Calculated properties

compound	symmetry	system	method	result	measured
calcium zinc oxysulfide	P6₃mc	structure relaxed at the r²SCAN level	hybrid DFT (HSE06)	calculated min. direct gap 4.04 eV	band gap 3.7 eV (experimental value quoted from Sambrook et al. 2007)
SnZrS₃	Pnma	-	vdW-DF-cx	average volume per atom 23.1 A^3/atom	volume 23.63 Å³/atom (295 K, diffraction)
InNaSe₂	R-3m	-	rev-vdW-DF2	E_form -0.81 eV/atom	-
zincblende zinc telluride	-	-	optB86b-vdW	a 6.130 angstrom	a = 6.101 Å